Computed values

We ran GLLB-SC on a sheet of Hf2SSe3 (Pm) (1 layer) and found that its calculated smallest direct gap is 1.545 eV. Experiment gives bulk Hf2SSe3 (alloy, P-3m1) a band gap of 1.35 eV (300 K, optical absorption edge).

When a (10-10)-oriented 4H-ZnSe surface (P63mc) (d_slab = 10.4 Å) is calculated with HSE06@PBE, the calculated smallest direct gap is 2.426 eV. Experimentally, bulk ZnSe (cubic, F-43m) has a band gap of 2.6 eV.